Simulation summary

1. Mg3S2Se in I-4m2, neutral Se vacancy (V(Se)), supercell size: 30 atoms, reference: pure elements: MACE-MPA-0 (machine-learned potential) E_f 4.4 eV
2. stishovite (silica) in P42/mnm: r²SCAN calculated largest E_g near the Fermi energy 6.482 eV, calculated energy separation between the highest filled and lowest empty states 6.482 eV; vs experiment: optical gap = 8.75 eV (single crystal, 290 K, optical absorption threshold)
3. Sb2SeTe2 in R-3m, sheet, 2 layers: HSE06 calculated bandgap 0.6 eV; vs experiment: bulk Sb2SeTe2 (alloy, R-3m): band gap = 0.24 eV (300 K, infrared transmission)
4. In2SeTe, free-standing 2D crystal: PBE (remark: doubtful) IP 5.4 eV
5. Na2LiRh3O6 in C2/m: PBE ε(0) 25
6. L12 trinickel silicide, (111) face, 6.1 Å thick: PET-MAD-S 1.6 (machine-learned potential) E_surf 2.2 J/m^2
7. HfSiC2 in P3m1: PBE ε(0) 18
8. CdCr2Se4 in I41/amd, In substituting for Cd, 1 in 4: r²SCAN a 7.677 angstrom, lattice parameter c 10.83 angstrom, average distance from the impurity site to the 4 nearest atoms 2.617 angstrom, volume change per atom 1.061 %
9. Cu3In2AlO6 in C2/m, (010) face, 9.6 Å thick: PBE E_vac − E_CBM 3.9 eV
10. FeB4 in Pnnm, (010) surface, 7.9 Å film: PET-OMat-S (machine-learned potential) E_surf 3.8 J/m^2
11. TiNbCN in P4/mmm, neutral N vacancy (V(N)), calculated in a cell of 32 atoms: rev-vdW-DF2 DOS within ~0.4 eV of E_F 0.407 states/eV per atom
12. NbHfSe2Te2 in P2/m, free-standing 2D crystal, 2 layers thick: rev-vdW-DF2 calculated bandgap 0.0 eV
13. La2Ni2In in P4/mbm, (100) face, 7.5 Å thick: r²SCAN average nearest-neighbor distance ⟨d_NN⟩ 2.591 angstrom, film thickness t from the outermost nuclear positions 6.584 angstrom, minimum interatomic distance 2.443 angstrom
14. Mg3ZnO4 in Pm-3m, neutral O vacancy (V(O)) (next to 4 Mg and 2 Zn), supercell size: 32 atoms, reference: pure elements: PBEsol E_f 5.6 eV
15. CrMn2Se3 in Immm, (100) face, 7.4 Å thick: PBEsol E_surf 0.8 J/m^2
16. Ga3AlN4 in P3m1, (11-20) face, 4.7 Å thick: PBEsol E_surf 2.1 J/m^2